DFT (LDA) gives lithium copper tungsten oxide (Li₂CuW₂O₈) (P1̄, triclinic) (+3% uniaxial strain along [100]) a magnetic moment of 0.08 μ_B/atom. DFT-PBEsol gives tungsten niobium oxide (WNbO₄) (Cmmm, orthorhombic) (at 4 GPa) a density of states N(E) averaged over approximately E_F ± 0.2 eV of 0.507 states/eV per atom. DFT-PBE gives ruthenium cobalt silicide (RuCo₄Si₁₀) (R3̄m, rhombohedral) (+1.5% uniaxial strain along [0001]) an average transverse strain of -0.503 %. DFT-PBE gives copper gallium vanadium selenide (Cu₂GaVSe₄) (I4̄, tetragonal) a largest on-site spin moment of 1.785 μ_B. HSE06@PBE predicts that lonsdaleite (C) (-1% biaxial strain in the (0001) plane) has a calculated direct band gap of 6.455 eV. Measurements on unstrained C (diamond, Fd-3m) find a smallest direct gap of 7.35 eV. PBE+rVV10L gives CuPt-ordered InAs₀.₅Sb₀.₅ (R3m, rhombohedral) an enthalpy of formation of -0.11 eV atom⁻¹. vdW-DF-C09 gives barium zirconium tin oxide (Ba₂ZrSnO₆) (P4/mmm, tetragonal) a conduction-band effective mass of 0.38 mₑ. PBE+D3(BJ) predicts that tungsten vanadium sulfide (WVS₄) (P6̄m2, hexagonal) (+1.5% shear strain between [0001] and [11-20]) has a density of states N(E) averaged over approximately E_F ± 0.2 eV of 0.295 states/eV per atom, a spin polarization around the Fermi energy of -38.49 %, a largest on-site spin moment of 0.682 μ_B, an energy relative to the unstrained structure of 0.208 meV atom⁻¹ and a τ of 0.270 GPa. DFT-PBEsol gives lithium barium strontium fluoride (Li₂BaSrF₆) (P4/mmm, tetragonal) an enthalpy of formation of -3.51 eV atom⁻¹. SevenNet-l3i5+D3(BJ) (machine-learned potential) gives enargite-type Cu₃PS₄ an enthalpy of formation of -0.35 eV atom⁻¹. rev-vdW-DF2 predicts that ordered SnS₀.₂₅Se₀.₇₅ (Pm, monoclinic) has a volume per atom of 26.7 Å³ per atom. DFT (LDA) predicts that Hf₅N₅O₂ (C2/m, monoclinic) (-0.5% uniaxial strain along [010]) has a density of states N(E) averaged over approximately E_F ± 0.4 eV of 0.123 states/eV per atom. r2SCAN+D3(BJ) gives cadmium zinc chloride (Cd₂ZnCl₆) (P3̄m1, trigonal) (+3% uniaxial strain along [11-20]) (remark: doubtful) a hole effective mass (harmonic mean over directions) of 1.376 mₑ. DFT-PBEsol gives PtPd2NiSi4 (Pm) (-1% biaxial strain in the (010) plane) a volume per atom of 13.9 Å³ per atom. DFT (r2SCAN) gives Ga₄NP₂As (R3m, rhombohedral) (remark: doubtful: it includes the strain energy of another functional's geometry) an enthalpy of formation of -0.32 eV atom⁻¹. DFT-PBE predicts that KNaH₂Te₂ (Pm, monoclinic) has an enthalpy of formation of -0.42 eV atom⁻¹. MACE-MPA-0 (machine-learned potential) predicts that B2 NiAl (Pm-3m) (+1.5% biaxial strain in the (001) plane) has an energy relative to the unstrained structure of 2.713 meV atom⁻¹ and a mean biaxial stress (tension positive) of 2.432 GPa. AM05 predicts that diamond cubic Sn (remark: without LO-TO splitting) has a highest-frequency Γ mode without LO–TO splitting of 184 cm^-1. When Sn (diamond cubic (alpha-Sn), Fd-3m) is measured, the highest zone-centre phonon is 198 cm⁻¹ (film, 300 K, Raman spectroscopy). WC predicts that tin silicide (SnSi₅) (I4̄m2, tetragonal) has a calculated direct band gap of 0.206 eV. DFT-PBE gives Pb₂GeSe₃ (P3̄m1, trigonal) a wavenumber of the lowest-lying optical phonon at the Brillouin zone centre (negative if imaginary) of -53.78 cm^-1. revTPSS predicts that platinum silicide (PtSi) (Pm3̄m, cubic) has a density of states N(E) averaged over approximately E_F ± 0.2 eV of 0.309 states/eV per atom, a Fermi velocity averaged over the Fermi surface of 10.16 10⁵ m/s and a relative energy E_rel (reference: Pnma structure) of 381.6 meV atom⁻¹. DFT (LDA) predicts that the Co-Cu compound Co₃Cu₂ (Immm, orthorhombic) (+1.6% uniaxial strain along [100]) has a distance from copper to the furthest atom in its first coordination sphere of 2.474 Å and an average transverse strain of -0.511 %. DFT-PBEsol gives a 2D sheet of ScSb₃Se₂Te₄ (+2.4% uniaxial strain in its plane, at right angles to a shortest lattice vector) (remark: doubtful) an E_vac − E_VBM of 4.96 eV. HSE06@PBE gives As2Se3 (C2/m) (+2% biaxial strain in the (100) plane, other dimensions held) a calculated direct band gap of 1.067 eV. Measurements on unstrained As2Se3 (phase not stated) find a smallest direct gap of 2.0 eV (single crystal, 300 K, optical absorption). GFN1-xTB (tight binding) predicts that TiSi6C7 (R3m) (-1.5% uniaxial strain along [0001]) has a conduction-band effective mass of 1.60 mₑ. PET-OMAD-S (machine-learned potential) gives GeSi13 (R3m) (+2% biaxial strain in the (0001) plane, other dimensions held) an energy relative to the unstrained structure of 10.30 meV atom⁻¹ and a mean biaxial stress (tension positive) of 3.923 GPa. SCAN predicts that PbSnSSe (P2₁/m, monoclinic) (remark: doubtful: it includes the strain energy of another functional's geometry) has a ΔE relative to the P2/m configuration of -9.800 meV atom⁻¹. DFT (r2SCAN) predicts that lanthanum titanium cobalt oxide (La₂TiCoO₆) (Fm3̄m, cubic) has a density of states N(E) averaged over approximately E_F ± 0.2 eV of 0.429 states/eV per atom, a spin polarization around the Fermi energy of -98.80 % and a largest on-site spin moment of 2.646 μ_B. Experiment gives La2TiCoO6 (P21/c) an ordered moment of 2.88 μB (for Co, 1.5 K, neutron powder diffraction). PBE+D3(BJ) gives WSeS (P6̄m2, hexagonal) (-2.25% uniaxial strain along [11-20]) a unit-cell parameter c of 25.02 Å, a density of 8.908 g/cm³, a nearest-neighbor distance averaged over all atoms of 2.451 Å, a smallest first-neighbour distance of sulfur of 2.401 Å, a distance from sulfur to the furthest atom in its first coordination sphere of 2.426 Å and an average transverse strain of 0.363 %. DFT-PBE gives the Na-Au compound Na₂Au (I4/mcm, tetragonal) an enthalpy of formation of -0.29 eV atom⁻¹. PBE+D3(BJ) gives HfSe2 (P-3m1) (on the lattice of HfS2) a density of states N(E) averaged over approximately E_F ± 0.2 eV of 0.117 states/eV per atom, a Hill-averaged shear modulus G_H of 44.27 GPa, an aggregate Young's modulus Y (VRH) of 109.6 GPa, an elastic constant C11 of 145.7 GPa, an elastic constant C12 of 34.73 GPa and an elastic constant C13 of 34.79 GPa. DFT-PBEsol gives the Ti-Cd-Tl-Sn compound Ti₁₂Cd₂TlSn (P6̄m2, hexagonal) a density of 6.708 g/cm³, a nearest-neighbor distance averaged over all atoms of 2.876 Å, a length of lattice vector a of 5.814 Å, a unit-cell parameter c of 9.490 Å and an average Cd-site bond length (12 nearest neighbors) of 2.915 Å.